Simulation summary

Calculations on ScLaB$_2$O$_6$ [R-3, No. 148] (-1.5% uniaxial deformation along [11-20]) with vdW-DF-C09 yield an atomic volume of 11.6 Å^3/atom.
With DFT (PBEsol), we obtain for LaFeO3 [R-3c] (spins ferromagnetic) an atomic volume of 11.2 Å^3/atom. When LaFeO3 (Pnma) is measured, the volume is 12.10 Å³/atom (50 K, diffraction).
With DFT (PBEsol), we obtain for Zn$_2$Ni$_7$CoLa$_2$ [P-6m2, No. 187] (biaxial ε$_∥$ = +2%, (0001) plane) an atomic volume of 14.6 Å^3/atom.
With PET-OMAD-S+D3(BJ) (machine-learned potential), we obtain for MoWSe$_4$ [P-6m2, No. 187] (biaxial ε$_∥$ = +1.2%, (0001) plane) an atomic volume of 19.1 Å^3/atom.
With MACE-MPA-0 (machine-learned potential), we obtain for Al$_2$TiLuO$_6$ [P4/mmm, No. 123] an atomic volume of 9.7 Å^3/atom.
Calculations on MoReO$_6$ [P4/mmm, No. 123] (biaxial ε$_∥$ = -1%, (001) plane) with DFT-LDA yield an atomic volume of 12.9 Å^3/atom.
With PET-OMat-S (machine-learned potential), we obtain for TaCaTe$_3$ [P6$_3$/mmc, No. 194] an atomic volume of 30.1 Å^3/atom.
Calculations on PbSiO$_3$ [Pm-3m, No. 221] with DFT (PBE) yield an atomic volume of 10.7 Å^3/atom. In experiments on PbSiO3 (P2/c), the volume is 14.93 Å³/atom (diffraction).
Calculations on SnAuAg$_2$ [Fm-3m, No. 225] with DFT-LDA yield an atomic volume of 17.9 Å^3/atom.
With PET-MAD-S 1.6 (machine-learned potential), we obtain for AlGa$_5$As$_6$ [R3, No. 146] (biaxial ε$_∥$ = +2.4%, (0001) plane) an atomic volume of 23.8 Å^3/atom.
With DFT (PBE), we obtain for ReCsS$_4$ [I4$_1$/amd, No. 141] an atomic volume of 36.5 Å^3/atom.
Calculations on NaCl-type TlI with rev-vdW-DF2 yield an atomic volume of 42.6 Å^3/atom. In the lab, TlI (Pm-3m) shows a volume of 36.99 Å³/atom (diffraction).
Calculations on TaZrCN [P3m1, No. 156] (biaxial ε$_∥$ = -0.5%, (0001) plane) with DFT (PBE) yield an atomic volume of 11.6 Å^3/atom.
Calculations on WTiSi$_4$ [Amm2, No. 38] (-2.4% uniaxial deformation along [001]) with r2SCAN meta-GGA yield an atomic volume of 13.8 Å^3/atom.
Calculations on ZnCdSe$_2$ [P-4m2, No. 115] with DFT (PBE) yield an atomic volume of 26.6 Å^3/atom.
With PET-OMat-S (machine-learned potential), we obtain for spinel CdCr2S4 [Fd-3m] (+1.5% biaxial strain in the (001) plane) an atomic volume of 19.8 Å^3/atom. Experimentally, unstrained CdCr2S4 (Fd-3m) has a volume of 19.05 Å³/atom (diffraction).
Calculations on CdSeO$_4$ [Cmcm, No. 63] (+1.5% uniaxial deformation along [100]) with r2SCAN meta-GGA yield an atomic volume of 14.3 Å^3/atom.
With optB88-vdW, we obtain for cubic SrHfO3 [Pm-3m] an atomic volume of 13.9 Å^3/atom.
Calculations on MgZn4O5 [Cm] (-3.6% biaxial strain in the (100) plane) with DFT (PBE) yield an atomic volume of 11.9 Å^3/atom.
With PET-OMat-S (machine-learned potential), we obtain for TaSi4C5 [P3m1] an atomic volume of 11.2 Å^3/atom.
With DFT (PBEsol), we obtain for theta-Al$_2$O$_3$ (+1% uniaxial deformation along [001]) an atomic volume of 9.5 Å^3/atom. Measurements on unstrained Al2O3 (C2/m) find a volume of 9.37 Å³/atom (diffraction).
Calculations on CaI$_2$ [Pnnm, No. 58] (+0.8% uniaxial deformation along [010]) with PET-MAD-S 1.6 (machine-learned potential) yield an atomic volume of 41.5 Å^3/atom.
With DFT (PBE), we obtain for alpha-MnS [Fm-3m] (remark: not the ground state) an atomic volume of 16.5 Å^3/atom. Measurements on MnS (Fm-3m) find a volume of 17.82 Å³/atom (diffraction).
Calculations on PtNiSi [P63/mmc] (at 10 GPa) with DFT (PBE) yield an atomic volume of 12.4 Å^3/atom.